First-principles data

DFT (LDA) run on cesium monoxide (Cs2O) (#166), (11-20) slab, slab thickness = 8.5 Å finished: E_vac − E_CBM = 0.68 eV [observed: Cs2O (R-3m): electron affinity 0.6 eV]
HSE06@PBE run on alpha-quartz silicon dioxide, (0001) slab, slab thickness = 9.1 Å finished: E_vac − E_CBM = 4.01 eV [observed: SiO2 (amorphous): electron affinity 0.9 eV (300 K, approximate)]
DFT (LDA) run on WMo2S3Se3 (Cm), sheet, 2 layers (remark: doubtful) finished: E_vac − E_CBM = 4.03 eV
DFT (LDA) run on W2MoS5Se (Cm), sheet, 2 layers (remark: doubtful) finished: E_vac − E_CBM = 4.46 eV
PBE+D3(BJ) run on WSSe (P-3m1), sheet, 2 layers finished: E_vac − E_CBM = 3.41 eV
DFT-PBE run on thallium pyrovanadate (Tl4V2O7) (#164), (10-10) slab, slab thickness = 5.3 Å finished: E_vac − E_CBM = 3.20 eV
DFT (LDA) run on GaAlSb2 (#8), (010) slab, slab thickness = 8.8 Å finished: E_vac − E_CBM = 4.02 eV
HSE06@PBE run on wurtzite zinc(II) sulfide (#186), (10-10) slab, slab thickness = 13.3 Å finished: E_vac − E_CBM = 3.54 eV [observed: ZnS (zincblende, F-43m): electron affinity 3.9 eV]
DFT (LDA) run on SnSi2Ge3 (Imm2), (010) surface, 12.0 Å film, hydrogen-capped finished: E_vac − E_CBM = 3.76 eV
DFT (r2SCAN) run on monoclinic dicopper tin trisulfide, (010) slab, slab thickness = 11.3 Å finished: E_vac − E_CBM = 4.65 eV
DFT (r2SCAN) run on gallium(III) arsenide (GaAs), (110) slab, slab thickness = 22.0 Å finished: E_vac − E_CBM = 3.98 eV [observed: electron affinity 4.07 eV (single crystal, (110) face, photoelectric threshold minus gap)]
PBE+D3(BJ) run on Hf2ZrS6 (#148), freestanding sheet, number of layers: 2 finished: E_vac − E_CBM = 5.27 eV
RPBE run on titanium orthosilicate (TiSiO4) (#4), (001) slab, slab thickness = 4.8 Å finished: E_vac − E_CBM = 4.94 eV
DFT (LDA) run on zincblende SiGe (#216), (110) slab, H-terminated 11.8 Å slab finished: E_vac − E_CBM = 3.70 eV
optB88-vdW run on Ba2Te3 (#109), (110) slab, slab thickness = 7.0 Å finished: E_vac − E_CBM = 3.65 eV
DFT-PBE run on InGaBi2 (#156), (11-20) slab, slab thickness = 9.4 Å finished: E_vac − E_CBM = 3.90 eV
DFT-PBEsol run on InGaP2 (P3m1), (11-20) surface, 6.0 Å film finished: E_vac − E_CBM = 4.51 eV
r2SCAN+D3(BJ) run on HfZrS2Se2 (#8), freestanding sheet, 1-layer (remark: doubtful) finished: E_vac − E_CBM = 5.14 eV
DFT-PBE run on barium dihydride (BaH2) (#62), (010) slab, slab thickness = 4.1 Å finished: E_vac − E_CBM = 1.42 eV
HSE06@PBE run on ferroelectric lithium metatantalate (#161), (11-20) slab, slab thickness = 10.4 Å finished: E_vac − E_CBM = 2.59 eV
PW91 run on SnGeO4 (#65), (010) slab, slab thickness = 10.0 Å finished: E_vac − E_CBM = 6.37 eV
DFT (LDA) run on Ge3Si (#156), (11-20) slab, H-terminated 7.9 Å slab finished: E_vac − E_CBM = 3.01 eV
revPBE run on zinc metasilicate (ZnSiO3) (#12), (100) slab, slab thickness = 19.9 Å finished: E_vac − E_CBM = 4.55 eV
DFT-PBEsol run on gallium(III) phosphide (GaP), (110) slab, slab thickness = 5.8 Å finished: E_vac − E_CBM = 5.09 eV [observed: electron affinity 3.74 eV ((110) face, photoemission ionisation energy less the band gap)]